Calculated properties

Ni2AuSb (Fm-3m)
functional: DFT-PBEsol
ρ_calc: 12.47 g/cm³
mean nearest-neighbour distance: 2.662 Å
lattice parameter along the a axis: 6.148 Å
average Sb-site bond length (8 nearest neighbors): 2.662 Å

Ti2CSi (Pmmn)
functional: DFT-r2SCAN
ρ_calc: 4.262 g/cm³
mean nearest-neighbour distance: 2.186 Å
lattice parameter along the a axis: 2.996 Å
lattice constant b: 4.844 Å
c: 7.293 Å
average Ti-site bond length (6 nearest neighbors): 2.403 Å

HgH2 (P4_2/mnm)
functional: DFT (LDA)
ρ_calc: 8.361 g/cm³
mean nearest-neighbour distance: 1.684 Å
lattice parameter along the a axis: 4.997 Å
c: 3.223 Å
average Hg-site bond length (6 nearest neighbors): 2.197 Å

Sr2Pt5Cd5 (P-6m2)
functional: DFT-PBE
ρ_calc: 10.90 g/cm³
mean nearest-neighbour distance: 2.882 Å
lattice parameter along the a axis: 5.703 Å
c: 9.264 Å
d_avg (Pt site to first-shell neighbours): 2.822 Å

CaZrC4 (P2/m), ordered P-1 structure with 67% unlike-atom pairs
functional: DFT-PBEsol
ρ_calc: 4.016 g/cm³
mean nearest-neighbour distance: 1.652 Å
lattice parameter along the a axis: 3.778 Å
lattice constant b: 4.934 Å
c: 4.048 Å
cell angle beta (conventional cell): 100.6 degrees

KYSn2O6 (P4/mmm)
functional: DFT-r2SCAN
ρ_calc: 5.874 g/cm³
mean nearest-neighbour distance: 2.168 Å
lattice parameter along the a axis: 4.016 Å
c: 8.087 Å
average Sn-site bond length (6 nearest neighbors): 2.031 Å

K2Zn3P2Cl2 (Ima2)
functional: DFT-PBE
ρ_calc: 2.679 g/cm³
mean nearest-neighbour distance: 2.518 Å
lattice parameter along the a axis: 14.04 Å
lattice constant b: 10.81 Å
c: 6.653 Å
d_avg (Cl site to first-shell neighbours): 2.436 Å

PdGe (P6_3/mmc)
functional: DFT (LDA)
ρ_calc: 9.200 g/cm³
mean nearest-neighbour distance: 2.537 Å
lattice parameter along the a axis: 3.726 Å
c: 5.376 Å
average Pd-site bond length (6 nearest neighbors): 2.537 Å

ZnTe (F-43m), +3% uniaxial strain along [110]
functional: DFT-PBE
ρ_calc: 5.359 g/cm³
mean nearest-neighbour distance: 2.677 Å
distance from zinc to the closest atom in its first coordination shell: 2.677 Å
d_max from Zn to its first coordination shell: 2.701 Å
mean ε_trans: -0.805 %
experiment: unstrained ZnTe (F-43m): density 5.636 g/cm³ (300 K)

La2MnTiO6 (Fm-3m)
functional: DFT (LDA)
ρ_calc: 7.174 g/cm³
mean nearest-neighbour distance: 2.049 Å
lattice parameter along the a axis: 7.613 Å
average Mn-site bond length (6 nearest neighbors): 1.883 Å

ordered AlP0.625As0.375 (Pm)
functional: DFT-PBE
ρ_calc: 2.833 g/cm³
mean nearest-neighbour distance: 2.399 Å
lattice parameter along the a axis: 6.474 Å
lattice constant b: 7.893 Å
c: 6.830 Å
cell angle beta (conventional cell): 90.00 degrees

HgTe (F-43m)
functional: DFT-PBEsol
ρ_calc: 7.875 g/cm³
mean nearest-neighbour distance: 2.822 Å
lattice parameter along the a axis: 6.517 Å
d_min(Hg–any atom): 2.822 Å
experiment: density 8.07 g/cm³ (coloradoite, natural mineral), a = 6.43 Å (zincblende, 298 K)

GeC3O8 (C2)
functional: DFT-PBEsol
ρ_calc: 3.698 g/cm³
mean nearest-neighbour distance: 1.403 Å
lattice parameter along the a axis: 5.908 Å
lattice constant b: 5.896 Å
c: 6.102 Å
cell angle beta (conventional cell): 90.27 degrees

Ag2GaInTe4 (I-4)
functional: DFT (LDA)
ρ_calc: 6.274 g/cm³
mean nearest-neighbour distance: 2.656 Å
lattice parameter along the a axis: 6.253 Å
c: 12.33 Å
average In-site bond length (4 nearest neighbors): 2.771 Å

CsYAg8 (C2/m)
functional: DFT-PBE
ρ_calc: 6.393 g/cm³
mean nearest-neighbour distance: 2.925 Å
lattice parameter along the a axis: 13.81 Å
lattice constant b: 4.704 Å
c: 9.078 Å
cell angle beta (conventional cell): 107.1 degrees

WC2 (P6222)
functional: DFT-PBE
ρ_calc: 12.85 g/cm³
mean nearest-neighbour distance: 2.166 Å
lattice parameter along the a axis: 4.114 Å
c: 5.499 Å
average C-site bond length (10 nearest neighbors): 2.296 Å

CuBiSe2 (R3m)
functional: DFT-PBE
ρ_calc: 6.465 g/cm³
mean nearest-neighbour distance: 2.574 Å
lattice parameter along the a axis: 4.208 Å
c: 21.63 Å
average Bi-site bond length (4 nearest neighbors): 2.884 Å

SnSi4C7 (P-6)
functional: PBE+D3(BJ)
ρ_calc: 3.298 g/cm³
mean nearest-neighbour distance: 1.690 Å
lattice parameter along the a axis: 5.304 Å
c: 6.511 Å
average Sn-site bond length (3 nearest neighbors): 2.105 Å

ordered CGe0.5Si2.5 (Cm)
functional: DFT-PBE
ρ_calc: 3.179 g/cm³
mean nearest-neighbour distance: 1.933 Å
lattice parameter along the a axis: 7.129 Å
lattice constant b: 7.081 Å
c: 4.907 Å
cell angle beta (conventional cell): 91.52 degrees

PtCu2Ti (F-43m)
functional: DFT-PBE
ρ_calc: 10.87 g/cm³
mean nearest-neighbour distance: 2.638 Å
lattice parameter along the a axis: 6.092 Å
average Pt-site bond length (8 nearest neighbors): 2.638 Å

Cr2Te3 (R-3)
functional: DFT (LDA)
ρ_calc: 7.387 g/cm³
mean nearest-neighbour distance: 2.648 Å
lattice parameter along the a axis: 6.643 Å
c: 17.18 Å
average Te-site bond length (4 nearest neighbors): 2.657 Å
experiment: Cr2Te3 (P-31c): density 7 g/cm³

CdSnPAs (R3m)
functional: DFT-PBEsol
ρ_calc: 5.244 g/cm³
mean nearest-neighbour distance: 2.530 Å
lattice parameter along the a axis: 4.238 Å
c: 20.59 Å
average As-site bond length (4 nearest neighbors): 2.709 Å

FePS3 (C2/m)
functional: rVV10
ρ_calc: 3.095 g/cm³
mean nearest-neighbour distance: 2.151 Å
lattice parameter along the a axis: 5.951 Å
lattice constant b: 10.34 Å
c: 6.686 Å
cell angle beta (conventional cell): 107.4 degrees
experiment: density 3.1 g/cm³ (X-ray density, X-ray diffraction), a = 5.943, b = 10.299, c = 6.716 Å (ambient monoclinic (HP 0), 300 K, synchrotron powder XRD, on the paper's own axes)

SnO2 (P42/nmc)
functional: DFT-PBE
ρ_calc: 7.059 g/cm³
lattice parameter along the a axis: 3.585 Å
c: 5.518 Å
experiment: SnO2 (cassiterite, P42/mnm): density 6.95 g/cm³ (single crystal)

Pb2SeTe (P3m1)
functional: DFT-PBEsol
ρ_calc: 6.696 g/cm³
mean nearest-neighbour distance: 3.002 Å
lattice parameter along the a axis: 5.280 Å
c: 6.379 Å
average Pb-site bond length (4 nearest neighbors): 3.049 Å

ZrSe (P63/mmc)
functional: DFT-r2SCAN
ρ_calc: 7.070 g/cm³
mean nearest-neighbour distance: 2.754 Å
lattice parameter along the a axis: 3.528 Å
c: 7.418 Å
average Se-site bond length (6 nearest neighbors): 2.754 Å

TiWCu6 (Pmm2)
functional: DFT-r2SCAN
ρ_calc: 10.10 g/cm³
mean nearest-neighbour distance: 2.526 Å
lattice parameter along the a axis: 4.233 Å
lattice constant b: 5.530 Å
c: 4.307 Å
average W-site bond length (12 nearest neighbors): 2.612 Å

FeMn2Ni (P4/mmm)
functional: DFT-PBE
remark: not the ground state
ρ_calc: 8.762 g/cm³
mean nearest-neighbour distance: 2.450 Å
lattice parameter along the a axis: 3.465 Å
c: 3.542 Å
average Mn-site bond length (12 nearest neighbors): 2.468 Å

Cs3FeF6 (Fm-3m)
functional: DFT-PBE
ρ_calc: 4.227 g/cm³
mean nearest-neighbour distance: 2.352 Å
lattice parameter along the a axis: 9.631 Å
average Fe-site bond length (6 nearest neighbors): 1.973 Å

δ′-NbN
functional: DFT-PBE
ρ_calc: 8.272 g/cm³
mean nearest-neighbour distance: 2.215 Å
lattice parameter along the a axis: 2.983 Å
c: 5.570 Å
d_min(Nb–any atom): 2.215 Å
experiment: a = 2.967, c = 5.538 Å (B8_1); NbN (fcc, Fm-3m): density 8.4 g/cm³ (298 K)

Nb2O5 (I4/mmm)
functional: DFT-PBEsol
ρ_calc: 3.365 g/cm³
mean nearest-neighbour distance: 1.904 Å
lattice parameter along the a axis: 5.226 Å
c: 9.607 Å
d_min(Nb–any atom): 1.884 Å
experiment: Nb2O5 (phase not stated): density 4.47 g/cm³ (theoretical (fully dense))

NbO (Pm-3m), -2% isotropic strain within the (001) plane
functional: DFT-PBEsol
ρ_calc: 7.615 g/cm³
mean nearest-neighbour distance: 2.054 Å
distance from niobium to the closest atom in its first coordination shell: 2.054 Å
d_max from Nb to its first coordination shell: 2.111 Å
relative change in the (001) interplanar spacing: 0.748 %
experiment: unstrained NbO (cubic, Pm-3m): density 7.3 g/cm³ (theoretical density)